First-principles data

Hg2Au2YMg [P-3m1] by hybrid DFT (HSE06) -> lowest zone-center optical phonon frequency (negative if imaginary) 35.14 cm-1
TiTe2 [P63mc], (0001) plane strained biaxially by +3% by LDA (VWN) -> density of electronic states g(E) within roughly 0.2 eV on either side of the Fermi level 0.568 states/eV per atom
SnVTa [Imma] by DFT-PBEsol -> compression modulus 174 GPa
InNaTl2F6 [I4/m] by DFT (r2SCAN) -> G_VRH 15.12 GPa, VRH-averaged elastic modulus E 41.05 GPa, elastic stiffness c11 75.37 GPa, elastic stiffness c12 38.36 GPa, elastic stiffness c13 31.51 GPa
Rh5Cu [P4/mmm], at 16 GPa by HISS -> volume 12.5 Å³/atom
GaInCu2 [P4/mmm] by r2SCAN+SOC -> volume 15.3 Å³/atom
KCsS [F-43m] by DD-RSH-CAM -> theoretical minimum direct energy gap 4.553 eV
Au3La3Sb2AsH3 [R3] by hybrid DFT (HSE06) -> volume 20.1 Å³/atom
AlZnNO [Pmc21] by DFT (r2SCAN) -> volume 11.0 Å³/atom
V4WNb [F-43m], keeping the MnWV4 lattice by DFT-PBEsol -> lowest zone-center optical phonon frequency (negative if imaginary) 184.5 cm-1
CuIrSnS4 [Imma] by SOGGA -> enthalpy of formation -0.49 eV atom⁻¹
LiO [P42/mnm] by WC -> theoretical minimum direct energy gap 3.737 eV [expt.: LiO (P63/mmc): optical gap 3.0 eV (powder, 295 K, UV/Vis diffuse reflectance)]
TaZrSi [P4/nmm] by r2SCAN-L -> volume 18.2 Å³/atom
CoTa8Si3 [P422] by MACE-MPA-0 (machine-learned potential) -> lowest zone-center optical phonon frequency (negative if imaginary) 82.02 cm-1
Al2Ga4BP7 [R3m] by DFT (r2SCAN) -> lattice parameter a 3.779 angstrom, cell length c 65.02 angstrom, ρ 3.472 g/cm3, mean distance to the closest neighbouring atom 2.275 angstrom
CrMoV2 [F-43m], (001) plane strained biaxially by -1.5% by PET-OMat-S (machine-learned potential) -> volume 13.2 Å³/atom
VRb3O4 [P-43m] by DFT-PBEsol -> theoretical minimum direct energy gap 2.588 eV
Sn2Au2LaBa [P-3m1] by SevenNet-0 (machine-learned potential) (remark: without LO-TO splitting) -> maximum zone-center phonon frequency (no LO-TO splitting) 128 cm-1
Mg3Pd6Ag2Au [C2/m], -0.8% biaxial strain in the (001) plane by hybrid DFT (HSE06) -> theoretical bandgap energy 0.00 eV
V2Sn [I4/mmm] by OFR2 -> enthalpy of formation -0.09 eV atom⁻¹
AlWTi2 [Fm-3m] by DFT-PBEsol -> volume 15.6 Å³/atom
Al2InSc2N5 [R3m] by DFT-PBEsol -> enthalpy of formation -1.23 eV atom⁻¹
SnMoScN [P-3m1] by hybrid DFT (HSE06) -> theoretical bandgap energy 0.00 eV
Zn2Hg2MgTe5 [I-4m2] by DFT (r2SCAN) -> conduction-band effective mass 0.08 mₑ